DFT results

- MgCdZn8Se10 in P3m1, +1.5% biaxial strain in the (10-10) plane: r2SCAN hole effective mass (harmonic mean over directions) 0.497 m0, E(ε) − E(0) 3.277 meV/atom, direction-averaged in-plane stress σ<sub>ip</sub> (positive for tension) 1.571 GPa
- HgZnSTe in P3m1, trigonal: rSCAN computed band gap 0.00 eV
- ZrTa<sub>3</sub>Si<sub>4</sub> in Pm, monoclinic, +5.4% [001]/[010] shear strain: PBEsol DOS within ~0.2 eV of E<sub>F</sub> 0.473 states/eV per atom, E(ε) − E(0) 20.15 meV/atom, shear stress 7.741 GPa
- CrSe in P6<sub>3</sub>/mmc, hexagonal: MS2 (remark: not the ground state) total magnetic moment per atom 1.68 μB/atom
- TaP in I4<sub>1</sub>md, tetragonal: PET-MAD-S 1.6 (machine-learned potential) incompressibility 168 GPa [experimental value: bulk modulus 225 GPa (synchrotron XRD in a diamond anvil cell)]
- Ta<sub>6</sub>Cr<sub>3</sub>Ni<sub>3</sub>C<sub>2</sub> in Imm2, orthorhombic: PBE max. atomic spin moment m<sub>s</sub> 0.000 μ_B
- half-Heusler NbRuSb in F-43m, cubic: PET-OMat-S+D3(BJ) (machine-learned potential) average volume per atom 19.2 Å^3/atom
- MoMnN in P2/c, monoclinic: PBE average volume per atom 11.0 Å^3/atom
- NbMoSe2Te2, sheet, +3% biaxial strain in its plane: MACE-MPA-0 (machine-learned potential) E(ε) − E(0) 14.30 meV/atom, mean in-plane 2D stress (positive = tensile) 1.976 N/m
- willemite-II Si<sub>3</sub>N<sub>4</sub> in I-43d, cubic: PBE computed smallest direct gap 4.272 eV [experimental value: Si3N4 (Fd-3m): band gap 5.05 eV]
- Mn<sub>3</sub>Ni<sub>2</sub>AgP<sub>3</sub> in Amm2, orthorhombic, +1.6% biaxial strain parallel to (001): PBEsol computed band gap 0.00 eV
- TiNbN<sub>2</sub> in Imma, orthorhombic: PBE formation enthalpy -1.31 eV atom⁻¹